Simulation summary

Within r2SCAN+U, tetragonal Ba₃MnO₅ (space group #140) is found to have a volume of 17.3 Å^3/atom.
Within r²SCAN, Sc6As3Se2S (space group C2/m) is found to have a volume of 20.1 Å^3/atom.
Within r²SCAN, La6Pt3Ag (space group P21/m) is found to have a magnetisation μ0M of 0.013 T and a spin polarization of the density of states at the Fermi level of 1 %.
hexagonal Y₂Au₆Si₃ (space group #189) was studied in r²SCAN, where its mean Bader basin volume V_Bader of Y equals 15.6 Å^3, its mean Bader basin volume V_Bader of Au equals 23.8 Å^3 and its mean Bader basin volume V_Bader of Si equals 13.1 Å^3.
tetragonal Hf₂VSi₂ (space group #127) was studied in r²SCAN, where its magnetic moment per atom equals 0.00 μ_B/atom.
Rb4AuBr3 (space group Cmmm) was studied in r2SCAN+rVV10, where its calculated smallest valence-to-conduction band separation at the same k-point equals 3.67 eV and its calculated Eg (with SOC) equals 3.58 eV.
Ba2Pt3ZnSi4 (space group P-4m2) was studied in r²SCAN, where its colour parameter L* equals 79, its a* equals 0.00, its yellowness (b*) equals 10 and its CIELAB chroma C* equals 10.
rhombohedral Ti₂Pd₂Sn (space group #166) was studied in r²SCAN, where its reflectance at 450 nm equals 51 %, its reflectance at 550 nm equals 55 %, its reflectance at 633 nm equals 54 % and its reflectance at 650 nm equals 53 %.
Within r²SCAN, orthorhombic La₃Cu (space group #62) is found to have a volume of 31.9 Å^3/atom.
Within r2SCAN+rVV10, La2I5 (space group P21/m) is found to have a volume of 40.0 Å^3/atom. In experiments on La2I5 (P21/m), the volume is 39.52 Å³/atom (293 K, diffraction).
triclinic C₁₀H₁₆Li₄N₂O₁₀ (space group #2) was studied in r2SCAN+rVV10, where its average net Bader charge per Li atom equals 0.90 e, its average net Bader charge per C atom equals 0.89 e, its average net Bader charge per O atom equals -1.33 e, its average net Bader charge per N atom equals -1.11 e and its average net Bader charge per H atom equals 0.19 e.
Cs3Rb3NiF8 (space group R-3m) was studied in r2SCAN+U, where its electron mass m* in the basal (ab) plane equals 0.61 m0 and its electron m* (∥ c) equals 0.75 m0.
Within r²SCAN, monoclinic Cu₅Te₂S₂ (space group #12) is found to have a number of electrons in occupied 3d states per Cu atom of 9.7, a centre of gravity of the occupied Cu 3d states with respect to the Fermi energy of -2.51 eV, a number of electrons in occupied 5s states per Te atom of 1.9, a centre of gravity of the occupied Te 5s states with respect to the Fermi energy of -11.71 eV, a number of electrons in occupied 5p states per Te atom of 4.4 and a centre of gravity of the occupied Te 5p states with respect to the Fermi energy of -3.34 eV.
Within r2SCAN+rVV10, monoclinic Ba₄Se₂IBr (space group #10) is found to have a real part of the relative permittivity at 633 nm of 0.37 and an Im(ε) at 633 nm of 0.68.
orthorhombic Ca₂GaAlO₅ (space group #36) was studied in r²SCAN, where its Al–O nearest-neighbor distance equals 1.76 angstrom, its Ga–O nearest-neighbor distance equals 1.96 angstrom and its Ca–O nearest-neighbor distance equals 2.26 angstrom.
Within HSE06, tetragonal VPdAsO (space group #129) is found to have a calculated band gap of 0.00 eV.
triclinic BaVO₃(IO₃) (space group #1) was studied in r2SCAN + spin-orbit coupling, where its magnitude of the valence-band spin splitting equals 4 meV and its spin splitting of the conduction band equals 64 meV.
Within r²SCAN, BaAu4In (space group C2/m) is found to have a second-order elastic constant C44 of 18.7 GPa, a second-order elastic constant C55 of 16.8 GPa, a second-order elastic constant C66 of 6.0 GPa, a second-order elastic constant C15 of 5.5 GPa, a second-order elastic constant C25 of 1.7 GPa and a second-order elastic constant C35 of 0.1 GPa.
Within r2SCAN+rVV10, orthorhombic MgMn₃Se₄ (space group #31) is found to have a hydrostatic pressure coefficient of the energy gap of -44.5 meV/GPa, a calculated band gap volume deformation potential of 2.38 eV, a d ln M/d ln V of 0.18 and a bulk modulus of 53.5 GPa.
Within r²SCAN, orthorhombic Tl₂Ra₂Ca₂Cu₃O₁₀ (space group #44) is found to have a N(EF) with SOC of 0.10 per eV per atom.
Within r2SCAN+rVV10, C4H4Br2N2 (space group P-1) is found to have a number of electrons in occupied 2p states per C atom of 2.6, a centre of gravity of the occupied C 2p states with respect to the top of the valence band of -5.59 eV, a number of electrons in occupied 1s states per H atom of 0.6, a centre of gravity of the occupied H 1s states with respect to the top of the valence band of -6.02 eV, a number of electrons in occupied 2p states per N atom of 3.3 and a centre of gravity of the occupied N 2p states with respect to the top of the valence band of -4.75 eV.
monoclinic Rb₂Ag₂ThTe₄ (space group #12) was studied in r2SCAN+rVV10, where its Ag–Te nearest-neighbor distance equals 2.84 angstrom, its Th–Te nearest-neighbor distance equals 3.13 angstrom and its Rb–Te nearest-neighbor distance equals 3.61 angstrom.
Within r2SCAN+rVV10, orthorhombic Sr₆PS₄ (space group #63) is found to have a magnetisation μ0M of 0.036 T and a spin polarization of the density of states at the Fermi level of 19 %.
orthorhombic KRaPS₄ (space group #62) was studied in r2SCAN+rVV10, where its phosphorus electric field gradient (Vzz) equals 0.75 ×10²¹ V/m² and its quadrupole asymmetry parameter for phosphorus equals 0.28.
Within r²SCAN, tetragonal SrY₂Sn₂ (space group #127) is found to have a number of electrons in occupied 4d states per Y atom of 2.1, a centre of gravity of the occupied Y 4d states with respect to the Fermi energy of -1.50 eV, a number of electrons in occupied 5s states per Sn atom of 1.4, a centre of gravity of the occupied Sn 5s states with respect to the Fermi energy of -7.51 eV, a number of electrons in occupied 5p states per Sn atom of 3.3 and a centre of gravity of the occupied Sn 5p states with respect to the Fermi energy of -2.19 eV.
triclinic C₂H₁₄F₄O₅SZr (space group #2) was studied in r2SCAN+rVV10, where its b-axis hole mass mh,b equals 11 m0 and its hole effective mass mh* at 6° from the (001) normal equals 36 m0.
Within r²SCAN, monoclinic K₂PtH₂F₈ (space group #14) is found to have a cohesive energy per atom with spin-orbit coupling (SOC) of 3.60 eV per atom.
Y2Ru5ZnB2 (space group P4/mbm) was studied in r²SCAN, where its formation enthalpy equals -0.38 eV per atom.
rhombohedral Na₃Tl₃CrO₈ (space group #166) was studied in r²SCAN, where its formation enthalpy equals -1.35 eV per atom.
Within r2SCAN+rVV10, RbIn2NpCl6 (space group R3) is found to have an electron effective mass for density of states calculations of 19 m0, an effective density of states for electrons at T = 300 K of 2e+21 per cm³, an energy of the next same-spin conduction band above the lowest conduction band of 0.09 eV, a ΔE from CBM to opposite-spin CBM of 0.53 eV, a density of states effective mass of holes of 16 m0 and an effective density of states at the valence band edge at 300 K of 1.6e+21 per cm³.
Within r²SCAN, Lu5Ir3 (space group P63/mcm) is found to have a wavelength of the dip in reflectivity of 510 nm and a reflectance at the dip of 50 %.
Within r²SCAN, orthorhombic Sr₂Rh₅B₄ (space group #69) is found to have an imaginary part of the dielectric constant due to interband transitions at 3 eV of 10 and an imaginary part of the dielectric constant due to interband transitions at 5 eV of 7.3.